hexagonal Mn2Ge (P6_3/mmc), treated as non-magnetic by WC -> density of states within about 0.4 eV of the Fermi energy 1.866 states/eV per atom
Ac2HfN2S2 (I4/mmm) by revTPSS -> cell volume per atom 20.0 Å^3/atom
orthorhombic BiYLa2O4Te2 (Amm2) by HSE12 -> calculated Eg^dir 2.341 eV
monoclinic CuAlTe2 (copper aluminum ditelluride) (Pm) by ωB97X -> calculated E_gap 5.32 eV [lab value: CuAlTe2 (I-42d): band gap = 2.06 eV]
tetragonal AlCu3Pt4 (I4/mmm), (001) plane strained biaxially by -2% by DFT-PBEsol -> cell volume per atom 13.4 Å^3/atom
orthorhombic Ag2LiCl3 (Cmmm) by DFT-PBEsol (remark: doubtful: it relaxed to a cell whose proportions differ from the given one's by over 8%) -> cell volume per atom 19.4 Å^3/atom
tetragonal InHg2Y2 (P4/mbm) by PET-OMAD-S (machine-learned potential) -> lowest optical-branch frequency at the BZ center (negative for an imaginary mode) 29.33 cm⁻¹
orthorhombic ordered Mn2FeAl0.5Ga0.5 (Pmmm) by DFT-r2SCAN -> spin polarization near EF 58.24 %, maximum local spin moment 2.700 μB
tetragonal RhK2CsO2 (I4/mmm) by DFT-r2SCAN -> cell volume per atom 23.6 Å^3/atom
orthorhombic RhTa (Pmma) by r2SCAN-L (remark: doubtful: it includes the strain energy of another functional's geometry) -> ΔHf -0.43 eV per atom
cubic InBa3O (Pm-3m) by DFT-PBEsol -> density of states within about 0.2 eV of the Fermi energy 0.924 states/eV per atom, G_VRH 17.54 GPa, Young's modulus (Voigt–Reuss–Hill average) 45.36 GPa, C11 57.37 GPa, C12 26.08 GPa, C44 18.93 GPa
Hf3ZrS8 (R-3m), +1.2% uniaxial strain along [1-100] by r2SCAN+D3(BJ) -> cell volume per atom 23.0 Å^3/atom